{"formula": "rhombohedral La2O3", "sg": "#148", "xc": "AM05", "atomic volume [Å^3/atom]": 18.7, "lab value": "La2O3 (Ia-3): volume 18.62 Å³/atom (diffraction)"}
{"formula": "tetragonal Be2SnSiAs4", "sg": "#82", "case": "+0.8% (110) biaxial strain", "xc": "evGW0@r2SCAN", "calculated VBM–CBM gap [eV]": 1.34}
{"formula": "Pt2Mo-type VNi2", "sg": "Immm", "case": "-1.6% biaxial strain in the (010) plane", "xc": "MACE-MPA-0 (machine-learned potential)", "atomic volume [Å^3/atom]": 11.4, "lab value": "unstrained VNi2 (Immm): volume 11.57 Å³/atom (diffraction)"}
{"formula": "tetragonal SrNiSnGe2", "sg": "#107", "xc": "PBEsol+DMFT", "largest long-lived d-shell local moment in the paramagnetic state [μB]": 0.040, "highest instantaneous on-site magnetic moment of the d electrons [μB]": 0.967, "quasiparticle mass enhancement": 1.088}